{"formula": "NbMoB₃", "sg": "Cmcm, No. 63", "xc": "PBE", "calculated band gap [eV]": 0.00}
{"formula": "CaFeO₂Br", "sg": "P4mm, No. 99", "xc": "r2SCAN+rVV10", "crystallographic density Dx [g/cm3]": 4.06, "energy relative to competing phases [meV atom⁻¹]": 103, "cohesive energy (E_coh) [eV/atom]": 5.00}
{"formula": "CaSm₃C", "sg": "Pm3̄m, No. 221", "xc": "PBEsol with Hubbard-I f levels", "calculated Eg in the Hubbard-I limit (zero or 4f-level-limited) [eV]": 0.0}
{"formula": "MnNbCl6", "sg": "R3", "xc": "r2SCAN+U+rVV10", "remark": "the magnetic order is undecided", "maximum on-site magnetic moment [μ_B]": 4.44, "saturation magnetisation μ_0M_s [T]": 0.23}
{"formula": "Rb₂CuO₂", "sg": "Immm, No. 71", "xc": "r2SCAN", "calculated band gap [eV]": 0.31}
{"formula": "KMnBi", "sg": "P4/nmm, No. 129", "xc": "PBE", "maximum on-site magnetic moment [μ_B]": 4.04, "saturation magnetisation μ_0M_s [T]": 0.00, "energy by which FM order is favored over the best competing order [meV per magnetic atom]": -301, "expt.": "ordered moment 4.5 μB (powder, for Mn, 8.5 K, neutron diffraction)"}
{"formula": "KPdCrF6", "sg": "F-43m", "xc": "r2SCAN+U+rVV10 fit to orders, Monte Carlo", "Curie temperature from exchange parameters fitted to energies of magnetic configurations [K]": 163}
{"formula": "PdRhTe", "sg": "Pnma", "xc": "r2SCAN", "modulus of elasticity in shear [GPa]": 33, "Young's modulus [GPa]": 91}